With r2SCAN meta-GGA, we obtain for orthorhombic lanthanum indium aluminum germanide (La6In2AlGe) (F222, #22) a theoretical band gap of 0.0 eV.
Calculations on tetragonal molybdenum iron gallium nitride (Mo2FeGaN) (P4/mmm, #123) with PET-OMat-S (machine-learned potential) yield a volume per atom of 13 Å³ per atom.
Calculations on Sr2SiO4 (I4/mmm) with GGA-PBEsol yield a theoretical band gap of 4.1 eV.
Calculations on monoclinic strontium bismuth oxide (SrBi2O4) (C2/m, #12) with BLYP+D3 yield a hole effective mass mh* harmonically averaged over directions of 2.132 m₀.
With TASK, we obtain for rock salt HfN (+2.4% strain along [111], no Poisson relaxation) a near-Fermi-level density of states (DOS, window half-width ≈ 0.2 eV) of 0.290 states/eV per atom and an average Fermi velocity of 11.22 10⁵ m/s.
With GGA-PBEsol, we obtain for layered hexagonal MgMoN2 (remark: without LO-TO splitting) a highest optical phonon frequency at Γ of 781 cm^-1.
Calculations on monoclinic Pb2 S2 Sb2 Te3 (Cm, #8) with MACE-MPA-0 (machine-learned potential) yield a volume per atom of 34 Å³ per atom.
Calculations on tetragonal ordered MnAl0.5In0.5 (P4/mmm, #123) with SevenNet-0 (machine-learned potential) yield an arithmetic mean of the Voigt and Reuss shear moduli of 28.65 GPa, a Young's modulus (Voigt–Reuss–Hill average) of 74.85 GPa, a single-crystal elastic constant C11 of 95.85 GPa, a single-crystal elastic constant C12 of 32.01 GPa, a single-crystal elastic constant C13 of 61.42 GPa and a single-crystal elastic constant C33 of 83.76 GPa.
Calculations on cubic lithium sulfide (LiS) (F-43m, #216) with PET-OMat-S (machine-learned potential) yield a volume per atom of 21 Å³ per atom.
Calculations on orthorhombic beryllium zinc lead arsenide (BeZnPb2As4) (Ama2, #40) with r2SCAN meta-GGA yield a formation energy from the elements of -0.1 eV atom⁻¹.
With r2SCAN meta-GGA, we obtain for tetragonal intermetallic HfTa2Zn3 (P4/mmm, #123) a near-Fermi-level density of states (DOS, window half-width ≈ 0.2 eV) of 0.463 states/eV per atom.
With B3LYP, we obtain for Ce2HfO6 (P-3m1) (-3% uniaxial strain along [0001]) a theoretical band gap of 3.5 eV.
With HSE06 hybrid DFT, we obtain for Ag2Bi2SeS5 (Cm) (at 3 GPa) a theoretical band gap of 0.0 eV.
With rev-vdW-DF2, we obtain for rhombohedral Au1 C1 N1 O1 (R-3, #148) a formation energy from the elements of 0.4 eV atom⁻¹.
Calculations on W2Fe3Si (P63/mmc) (spins parallel) with AM05 yield a largest on-site spin moment of 1.397 μ_B.
As measured, BaAl2O4 (P6322) has a volume of 14.82 Å³/atom (diffraction). With HSE06 hybrid DFT, we obtain for BaAl2O4 (P6322) a volume per atom of 15 Å³ per atom.